DFT results

At the DFT-PBEsol level, orthorhombic cadmium thiogallate [Ama2, #40] shows a mean atomic volume of 22.5 Å3/atom. Experiment gives CdGa2S4 (I-4) a volume of 22.37 Å³/atom (diffraction).
At the MACE-MPA-0 (machine-learned potential) level, monoclinic Hg2ZnMg3O6 [C2, #5] shows a mean atomic volume of 14.1 Å3/atom.
According to SevenNet-l3i5 (machine-learned potential), triclinic SnGe2Te2Se [P1, #1] has a mean atomic volume of 28.8 Å3/atom.
At the MACE-MPA-0 (machine-learned potential) level, full-Heusler FeCo2Si shows a mean atomic volume of 11.1 Å3/atom.
At the PET-MAD-S 1.6 (machine-learned potential) level, tetragonal In4CuAu [I422, #97] shows a mean atomic volume of 20.9 Å3/atom.
At the DFT-PBEsol level, rhombohedral Ta6Ti [R-3, #148] shows a mean atomic volume of 17.5 Å3/atom.
According to DFT-PBE, cubic NiFe3O4 [Pm-3m, #221] has a mean atomic volume of 9.9 Å3/atom.
At the DFT-PBE level, orthorhombic Ga2InN3 [Cmc2_1, #36] shows a mean atomic volume of 13.0 Å3/atom.
According to DFT-PBEsol, monoclinic AlGaIn2O6 [Cm, #8] has a mean atomic volume of 11.2 Å3/atom.
According to rev-vdW-DF2, trigonal SiGe3 [P3m1, #156] has a mean atomic volume of 23.1 Å3/atom.
At the DFT (LDA) level, PbNiI4 [C2/m] shows a mean atomic volume of 33.0 Å3/atom.
At the PBE+U level, cubic cadmium sulfide [F-43m, #216] shows a mean atomic volume of 26.1 Å3/atom. Experiment gives it a volume of 24.81 Å³/atom (diffraction).
According to DFT-PBE, trigonal NiCoFe [P3m1, #156] has a mean atomic volume of 11.3 Å3/atom.
At the DFT-PBEsol level, monoclinic Al4Ga2InScP8 [Pm, #6] shows a mean atomic volume of 21.5 Å3/atom.
According to DFT-PBEsol, Y2CH2 [P-3m1] has a mean atomic volume of 13.5 Å3/atom. Experiment gives it a volume of 13.88 Å³/atom (diffraction).
At the PET-OMat-S (machine-learned potential) level, AgAl [P-6m2] shows a mean atomic volume of 16.8 Å3/atom. Measurements on AgAl (R-3m) find a volume of 17.18 Å³/atom (diffraction).
According to DFT-PBE, hexagonal cadmium selenide has a mean atomic volume of 29.6 Å3/atom. In experiments on it, the volume is 28.05 Å³/atom (diffraction).
According to DFT-PBEsol, monoclinic Al4PSbAs2 [Pm, #6] has a mean atomic volume of 23.7 Å3/atom.
At the DFT-r2SCAN level, trigonal ZnMgSSe [P3m1, #156] shows a mean atomic volume of 22.7 Å3/atom.
At the DFT-PBE level, monoclinic SnBaS2 [P2_1/c, #14] shows a mean atomic volume of 30.3 Å3/atom. Experiment gives it a volume of 28.57 Å³/atom (diffraction).
At the SevenNet-0 (machine-learned potential) level, trigonal Ag2BaS2 [P-3m1, #164] shows a mean atomic volume of 24.7 Å3/atom. Experimentally, it has a volume of 23.97 Å³/atom (diffraction).
At the PET-OMat-S (machine-learned potential) level, monoclinic Pd3PtZr4Si4 [Pm, #6] shows a mean atomic volume of 16.6 Å3/atom.
According to DFT-PBEsol, orthorhombic SnCeSrBaO6 [Pmmm, #47] has a mean atomic volume of 15.4 Å3/atom.
According to DFT-PBEsol, β-Ge3N4 [P63/m] has a mean atomic volume of 12.4 Å3/atom.